## Co2Ni2SnGe [P3m1]
GGA-PBEsol results
enthalpy of formation: -0.13 eV/atom

## HfSiO4 [Cmmm], +2.4% biaxial strain in the (100) plane
HSE06@PBE results
computed smallest direct gap: 3.793 eV

## TlSe-type InGaSe₂
r²SCAN results
enthalpy of formation: -0.59 eV/atom

## RbAgCl2 [P4/mmm]
HSE06@PBE results
computed VBM–CBM gap: 2.94 eV

## Ga₃PAs₂ [#156]
HSE06@PBE results
computed VBM–CBM gap: 1.24 eV

## BaMnSb₂ [#139]
r²SCAN results
mean atomic volume: 31.0 Å³/atom
experiment: volume 31.22 Å³/atom (diffraction)

## ScGaAl₂O₆ [#146]
SCAN results
remark: doubtful
hole conductivity effective mass (directional harmonic mean): 1.260 m0

## gallium(III) phosphide (GaP) [#194], under 1.5 GPa pressure
r²SCAN+rVV10 results
mean atomic volume: 22.8 Å³/atom
experiment: GaP (F-43m) at ambient pressure: volume 20.24 Å³/atom (diffraction)